Computed values

- Cs2KPdCl5F in Cm, no. 8, on the lattice of Rb2KPdCl5F: r²SCAN (remark: without LO-TO splitting) ω_max(Γ) 486 1/cm
- ZnInGaTe2S2 in P1, no. 1: HSE06 theoretical band gap 1.95 eV
- Ba2LaRuO6 in R-3, no. 148, +2% uniaxial strain along [11-20], other dimensions held: PET-OMat-S (machine-learned potential) (remark: not the ground state; without LO-TO splitting) ω_max(Γ) 684 1/cm
- Ti2NbAl5 in Pmmm, no. 47: MS-PBEl average volume per atom 16.2 Å^3/atom
- YScAg in I4mm, no. 107: AM05 average volume per atom 23.5 Å^3/atom
- Ga4Al3PAs6 in R3m, no. 160, +3% uniaxial strain along [0001]: r²SCAN strain energy 8.817 meV/atom, uniaxial stress (tension positive) 4.166 GPa
- Ca3BAsO3 in P63/mmc: M11-L theoretical band gap 2.79 eV
- Mg4ZnS3Se2 in Cm: BLYP average electron effective mass 0.22 m0
- NbVW in P3m1, no. 156: r²SCAN ab-plane electron-phonon resistivity at 300 K 16.39 μΩ-cm, ρph(300 K) along c 16.27 μΩ-cm, electron-phonon interaction constant lambda 0.747, mean free path le of conduction electrons at 300 K 4.410 nm
- Au7Ga in Fm-3m: PBEsol+SOC density of electronic states g(E) within roughly 0.2 eV on either side of the Fermi level 0.365 states/eV per atom
- TlSbTe2 in R3m: HISS theoretical lowest direct bandgap 0.714 eV
- NaCoF6 in R-3, no. 148, on the lattice of NaIrF6: PBEsol (remark: doubtful: it relaxed to a cell whose proportions differ from the given one's by over 8%) total magnetic moment per atom 0.25 Bohr magnetons per atom
- WCr2O8 in P-3m1, no. 164: TASK density of electronic states g(E) within roughly 0.4 eV on either side of the Fermi level 0.321 states/eV per atom
- AuPd2Sn2Sb in R-3m, no. 166: PET-OMAD-S (machine-learned potential) VRH shear modulus G 7.52 GPa, E_Hill 21.94 GPa, elastic constant C11 108.5 GPa, elastic constant C12 96.85 GPa, elastic constant C13 70.61 GPa, elastic constant C33 112.3 GPa
- InGaAl2N4 in I-42m, no. 121, -1.2% biaxial strain in the (001) plane: GW (G₀W₀@r2SCAN) theoretical band gap 3.35 eV
- Ti3Co6Ni2Pt in C2/m, no. 12: r²SCAN (remark: doubtful) average volume per atom 12.0 Å^3/atom
- Sr2OI2 in Ibam, no. 72, +1% biaxial strain in the (100) plane: SCAN+rVV10 average volume per atom 31.7 Å^3/atom [observed: unstrained Sr2OI2 (Ibam): volume 31.09 Å³/atom (173 K, diffraction)]
- CuGeBiTe in R3m, no. 160: SevenNet-0 (machine-learned potential) ΔHf 0.04 eV/atom
- Al7P4Sb3 in R3: r2SCAN+SOC ΔHf -0.50 eV/atom
- wurtzite AlN in P63mc, -2.4% biaxial strain in the (11-20) plane: HSE06 theoretical band gap 5.80 eV [observed: unstrained AlN (P63mc): band gap 5.9 eV]
- Li2PtGa in F-43m, no. 216: r²SCAN electron-phonon resistivity at 300 K 8.7 μΩ-cm
- PtIr2Cu3 in P-6m2, +2.25% biaxial strain in the (0001) plane: HSE06 (remark: without LO-TO splitting) ω_max(Γ) 227 1/cm
- TiSiO4 in Pmc21: PBEsol bulk modulus K 28 GPa
- Ag2ZnSnS4 in I-42m, no. 121, +1.5% biaxial strain in the (001) plane: evGW@r2SCAN theoretical lowest direct bandgap 1.367 eV
- 15R-ZnS: r²SCAN average volume per atom 19.6 Å^3/atom [observed: volume 19.85 Å³/atom (15-layer polytype, diffraction)]
- Sr2Sb2O2S3 in C2/m, no. 12, +2.4% biaxial strain in the (001) plane, other dimensions held: GW (G₀W₀@r2SCAN) theoretical lowest direct bandgap 2.032 eV [observed: unstrained Sr2Sb2O2S3 (P21/c): band gap 2.44 eV (powder, diffuse reflectance)]
- Rb2NaIrCl6 in I4/m, no. 87: rMS-RPBEl ΔHf -1.27 eV/atom
- Ga4AlN2As3 in R3m, no. 160, on the lattice of Ga4AlN2P3: rMGGAC density of electronic states g(E) within roughly 0.2 eV on either side of the Fermi level 0.055 states/eV per atom
- BeSe in P4/nmm, +0.5% uniaxial strain along [100]: GFN1-xTB (tight binding) strain energy 0.141 meV/atom, uniaxial stress (tension positive) 0.524 GPa
- CaGaH5 in F-43m, no. 216: r²SCAN average volume per atom 9.8 Å^3/atom
- In5As2Sb3 in Imm2, no. 44: LDA average volume per atom 31.2 Å^3/atom
- MgCu2ZnGa2 in P-3m1, no. 164: PBEsol density of electronic states g(E) within roughly 0.2 eV on either side of the Fermi level 0.266 states/eV per atom, direction-averaged Drude plasma frequency 7.916 eV, unscreened plasma energy in the basal plane 7.770 eV, ωp ∥ c 8.200 eV, orientationally averaged ρλ figure of merit 9.169 10⁻¹⁶ Ω m², (ρλ)_ab 9.456 10⁻¹⁶ Ω m²